Computed values

At the B3LYP level, TlCu12Al11Te12S12 (space group P1) shows a volume of 24.4 Å³/atom.

At the r2SCAN+U level, orthorhombic Cu2Ni4(TeO6)(TeO3)2 (space group P21212) shows a magnetic moment per atom of 0.00 μB/atom.

In experiments on SiSe2 (Ibam), the formation enthalpy is -180 kJ/mol (298 K, thermochemical tables). According to HSE06+D3, monoclinic SiSe2 (silicon diselenide) (space group P21/c) has a formation enthalpy of -0.50 eV per atom.

According to r2SCAN+D4, Li14Pt5B10C10 (space group P-3m1) (no spin) has a formation enthalpy of -0.45 eV per atom.

At the r2SCAN+rVV10 level, monoclinic ordered Rb0.5Na0.5InF3 (space group Pc) shows a B0 of 44 GPa.

According to G0W0 with spin-orbit coupling, monoclinic BiTh3N3 (space group C2/m) has a theoretical electronic band gap of 0.84 eV.

According to r2SCAN+rVV10, trigonal CdGeI4 (space group P-3m1) has a magnetic moment per atom of 0.00 μB/atom.

According to r2SCAN+U, tetragonal Ba4FeMo3O16 (space group P-4) has a formation enthalpy of -2.41 eV per atom.

According to r2SCAN+rVV10, a (100)-oriented monoclinic YZr2O5Cl surface (space group P21/c) has a specific surface energy of 0.22 J/m2.

At the r2SCAN+rVV10 level, a (001)-oriented monoclinic HgF2·H2O surface (space group P21/m) shows a χ (semilocal DFT) of 5.97 eV and a VBM depth below vacuum (semi-local functional) of 8.17 eV.

At the r2SCAN+rVV10, harmonic level, trigonal ZnGa3Ge2As3Te (space group P-3m1) shows a min. optical phonon freq. at Γ (DFT-r2SCAN, neg. if imag.) of 17 cm^-1, a r2SCAN maximum zone-center phonon frequency without the nonanalytic correction of 265 cm^-1, a r2SCAN frequency of the softest cell-doubling mode (imaginary shown as negative) of 7 cm^-1, a largest imaginary phonon frequency (r2SCAN, given as negative, 0 if none) of 0 cm^-1, a phonon cutoff frequency from r2SCAN of 268 cm^-1 and a phonon DOS centroid (r2SCAN) of 167 cm^-1.

At the HSE06 hybrid DFT level, monoclinic KLi2AgP2O7 (space group C2/c) shows a theoretical smallest direct gap of 5.20 eV.

According to HSE06 hybrid DFT, monoclinic ordered Cs0.5K0.5InF3 (space group P21/m) has a theoretical smallest direct gap of 4.41 eV and a theoretical Eg^SOC of 4.37 eV.

At the B3LYP level, tetragonal AgCu15InB15S32 (space group P-4) shows a volume of 15.4 Å³/atom.

At the r2SCAN+rVV10 level, tetragonal ZnIn2SnSb4 (space group I-42m) shows a B0 of 48 GPa.

At the r2SCAN meta-GGA level, a (101)-oriented orthorhombic SrLaNiCu2 surface (space group Cmcm) (spin polarisation off) shows an E_vac − EF of 2.88 eV.

According to r2SCAN+rVV10, orthorhombic Al3AsS3 (space group C2221) has a G of 30 GPa and a modulus of elasticity of 75 GPa.

At the r2SCAN meta-GGA level, tetragonal CsGdOs4Si4 (space group P4/mmm) shows a volume of 20.9 Å³/atom.

According to HSE06 hybrid DFT, orthorhombic BaThS3 (space group Pnma) has a theoretical electronic band gap of 2.39 eV.

According to r2SCAN meta-GGA, a (111)-oriented cubic hafnium oxide surface (space group Fm-3m) has an ionisation energy of 7.16 eV.

At the HSE06 hybrid DFT level, Al2AsP (space group Pmc21) shows a theoretical smallest direct gap of 2.47 eV and a theoretical Eg^SOC of 2.31 eV.

When Gd2Ge2O7 (phase not stated) is measured, the density is 6.7 g/cm³. At the r2SCAN meta-GGA level, triclinic Gd2Ge2O7 (gadolinium pyrogermanate) (space group P1) shows a ρ of 6.63 g/cm³, a decomposition energy ΔEd (compound minus competing phases) of 8 meV atom⁻¹ and an E_coh of 6.02 eV per atom.

At the r2SCAN+rVV10 level, interstitial Li in Mg2Sn3Se6S2 (space group P213) shows a change in cell volume induced by one extra lithium atom of 10.7 Å3 and a net cell magnetic moment change ΔM for one added Li atom of 0.00 μB.

At the r2SCAN meta-GGA level, tetragonal Ca3Pt2 (space group P4/mbm) shows a magnetic moment per atom of 0.00 μB/atom.

According to r2SCAN meta-GGA, a (011) slab of orthorhombic PbAl2O4 (lead aluminate) (space group Ama2) has a specific surface energy of 1.15 J/m2.

According to r2SCAN+rVV10, orthorhombic SrCuInS3 (space group Cmcm) has a B0 of 64 GPa.

At the r2SCAN meta-GGA level, tetragonal Ca5Si2Sb (space group I4/mcm) shows a volume of 27.8 Å³/atom.

At the r2SCAN meta-GGA level, ZrTaSi2PS (space group P4/nmm) shows a ρ of 6.72 g/cm³, a decomposition energy ΔEd (compound minus competing phases) of 29 meV atom⁻¹, an E_coh of 5.88 eV per atom and a total density of states (TDOS) at EF of 0.17 per eV per atom.

According to r2SCAN meta-GGA, orthorhombic Y2InN (space group Cmcm) has a ρ of 6.21 g/cm³, a decomposition energy ΔEd (compound minus competing phases) of 76 meV atom⁻¹, an E_coh of 5.08 eV per atom and a total density of states (TDOS) at EF of 0.31 per eV per atom.

At the r2SCAN+rVV10 level, tetragonal NbNF (space group P4/mmm) shows a formation enthalpy of -2.10 eV per atom.

According to r2SCAN+rVV10, the (021) surface of LiAgCdAl2S5 (space group C222) (remark: may be polar) has a specific surface energy of 0.77 J/m2.

According to r2SCAN meta-GGA, the (010) surface of Ti2BC (space group Cmcm) (slab: large) has a r2SCAN-calculated fluorine adsorption energy ΔE_F of -2.51 eV.